Within HSE06, as a correction to r2SCAN+rVV10, the (100) Li2SiSe3 surface (Cmc21, orthorhombic) (against: water) is found to have an IP_HSE06 of 6.21 eV and a HSE06 electron affinity of 2.93 eV. The (010) surface of Sb3AsO6 (P-1) (against: water) was studied in HSE06, as a correction to r2SCAN+rVV10, where its IP_HSE06 equals 6.25 eV and its HSE06 electron affinity equals 3.05 eV. Within HSE06, as a correction to r2SCAN+rVV10, the (11-1) surface of Cu2B2SeS3 (C2) is found to have an IP_HSE06 of 5.71 eV and a HSE06 electron affinity of 3.18 eV. The (010) surface of GeSi19C20 (Pm) was studied in HSE06, as a correction to r2SCAN+rVV10, where its IP_HSE06 equals 6.17 eV and its HSE06 electron affinity equals 3.11 eV. Within HSE06, as a correction to r2SCAN+rVV10, the (0001) surface of NaLu2AgO4 (P-3m1) (against: InP) (remark: about 2.9 eV more on a face of like energy) is found to have an IP_HSE06 of 2.66 eV and a HSE06 electron affinity of -1.37 eV. Within HSE06, as a correction to r2SCAN+rVV10, the (10-10) LiAsTeO6 surface (P321, trigonal) is found to have an IP_HSE06 of 9.94 eV and a HSE06 electron affinity of 6.29 eV. The (0001) surface of ZnNiO3 (R-3) was studied in HSE06, as a correction to r2SCAN+rVV10, where its IP_HSE06 equals 7.66 eV and its hybrid-functional (HSE06) electron affinity at the most stable facet equals 5.07 eV. Within HSE06, as a correction to r2SCAN, the (110) surface of Sc2HfO5 (Cmcm) (against: GaAs) is found to have an IP_HSE06 of 7.32 eV and a HSE06 electron affinity of 0.72 eV. Within HSE06, as a correction to r2SCAN+rVV10, the (0001) Ca3Bi4Cr2O19 surface (R-3, rhombohedral) (remark: from the mean of two faces 2.3 eV apart) is found to have an IP_HSE06 of 8.25 eV and a hybrid-functional (HSE06) electron affinity at the most stable facet of 5.43 eV. Within HSE06, as a correction to r2SCAN+rVV10, the (110) AlGeSbO6 surface (P42nm, tetragonal) is found to have an IP_HSE06 of 9.22 eV and a hybrid-functional (HSE06) electron affinity at the most stable facet of 5.23 eV. the (001) AgCd4Al(BF4)4F12 surface (P-1, triclinic) was studied in HSE06, as a correction to r2SCAN+rVV10, where its IP_HSE06 equals 12.22 eV and its hybrid-functional (HSE06) electron affinity at the most stable facet equals 10.33 eV. Within HSE06, as a correction to r2SCAN, the (010) surface of DyTaO4 (C2/c) (against: InP) (remark: 4f levels left out) is found to have an IP_HSE06 of 8.63 eV and a HSE06 electron affinity of 2.92 eV. Within HSE06, as a correction to r2SCAN, the (21-34) surface of Y3ScO6 (R-3) (remark: about 0.3 eV less on a face of like energy) is found to have an IP_HSE06 of 6.24 eV and a HSE06 electron affinity of 0.02 eV. Within HSE06, as a correction to r2SCAN+U+rVV10, the (0001) MnReAsO7 surface (P-3, trigonal) is found to have an IP_HSE06 of 8.81 eV and a hybrid-functional (HSE06) electron affinity at the most stable facet of 5.49 eV. the (0001) HgAsP surface (R3m, rhombohedral) was studied in HSE06, as a correction to r2SCAN+rVV10 (remark: from the mean of two unlike faces), where its IP_HSE06 equals 5.20 eV and its hybrid-functional (HSE06) electron affinity at the most stable facet equals 4.32 eV. Within HSE06, with the vacuum from r2SCAN+rVV10, the (111) vacancy-ordered double perovskite Cs2HfCl6 surface is found to have an IP_HSE06 of 7.66 eV and a hybrid-functional (HSE06) electron affinity at the most stable facet of 2.11 eV. The (001) surface of Mg2ZnO3 (Immm) was studied in HSE06, as a correction to r2SCAN, where its IP_HSE06 equals 5.87 eV and its HSE06 electron affinity equals 1.11 eV. The (010) surface of diaspore-type GaO(OH) was studied in HSE06, as a correction to r2SCAN+rVV10, where its IP_HSE06 equals 8.67 eV and its hybrid-functional (HSE06) electron affinity at the most stable facet equals 3.00 eV. The (001) surface of Ga2Al2Ge4TeSe3 (P2/m) was studied in HSE06, as a correction to r2SCAN+rVV10, where its IP_HSE06 equals 4.91 eV and its HSE06 electron affinity equals 3.61 eV. the (001) Ba4Hf3O9F2 surface (P4/nmm, tetragonal) (against: CdTe) was studied in HSE06, as a correction to r2SCAN+rVV10, where its IP_HSE06 equals 4.30 eV and its HSE06 electron affinity equals -0.57 eV. Within HSE06, as a correction to r2SCAN+rVV10, the (001) Cs2Li5SbTe2 surface (I4/mmm, tetragonal) is found to have an IP_HSE06 of 1.51 eV and a hybrid-functional (HSE06) electron affinity at the most stable facet of -0.44 eV. Within HSE06, as a correction to r2SCAN+rVV10, the (11-20) surface of BaSnF6 (R-3) (against: Si) is found to have an IP_HSE06 of 11.12 eV and a HSE06 electron affinity of 3.28 eV. Within HSE06, as a correction to r2SCAN+rVV10, the (0001) ZrCl2 surface (P63/mmc, hexagonal) is found to have an IP_HSE06 of 4.23 eV and a hybrid-functional (HSE06) electron affinity at the most stable facet of 2.91 eV. Within HSE06, as a correction to r2SCAN+rVV10, the (010) Rb2LiAlAs2 surface (Ibam, orthorhombic) is found to have an IP_HSE06 of 1.83 eV and a hybrid-functional (HSE06) electron affinity at the most stable facet of -0.68 eV. Within HSE06, as a correction to r2SCAN+rVV10, the (001) Ti3Ta2WO14 surface (P21/m, monoclinic) is found to have an IP_HSE06 of 9.61 eV and a hybrid-functional (HSE06) electron affinity at the most stable facet of 7.11 eV. The (001) surface of In(SeO4)(OH) (P21/c) was studied in HSE06, as a correction to r2SCAN+rVV10 (remark: about 1.3 eV more on a face of like energy), where its IP_HSE06 equals 9.51 eV and its hybrid-functional (HSE06) electron affinity at the most stable facet equals 4.87 eV. Within HSE06, as a correction to r2SCAN+U+rVV10, the (001) LiCa2Mg12Ni4AlO20 surface (C2/m, monoclinic) (against: Si) is found to have an IP_HSE06 of 4.91 eV and a HSE06 electron affinity of -0.10 eV. The (001) surface of DyLuCu2O4 (P2/m) was studied in HSE06, as a correction to r2SCAN+rVV10 (remark: 4f levels left out), where its IP_HSE06 equals 5.48 eV and its HSE06 electron affinity equals 1.64 eV. the (0001) ε-GaSe surface was studied in HSE06, as a correction to r2SCAN+rVV10, where its IP_HSE06 equals 5.50 eV and its HSE06 electron affinity equals 3.86 eV. In the lab, GaSe (P-6m2) shows an ionisation energy of 5.4 eV (ultraviolet photoemission in ultrahigh vacuum). In the lab, GaSe (phase not stated) shows an electron affinity of 3.35 eV. the (0001) Rb3K(TeO3)2 surface (P-3, trigonal) (against: Si) was studied in HSE06, as a correction to r2SCAN+rVV10 (remark: about 0.4 eV more on a face of like energy), where its IP_HSE06 equals 4.73 eV and its HSE06 electron affinity equals -0.05 eV. Within HSE06, as a correction to r2SCAN+rVV10, the (11-20) BaIn2SiSe2S4 surface (P31, trigonal) (against: water) is found to have an IP_HSE06 of 6.34 eV and a HSE06 electron affinity of 3.32 eV. Within HSE06, as a correction to r2SCAN+rVV10, the (102) NaCu3Zn2Sn2Se8 surface (P-4, tetragonal) (against: TiO2) (remark: from the mean of two faces 0.3 eV apart; a learned potential puts a cut that couldn't be used 0.07 J/m² lower) is found to have an IP_HSE06 of 5.60 eV and a HSE06 electron affinity of 4.52 eV.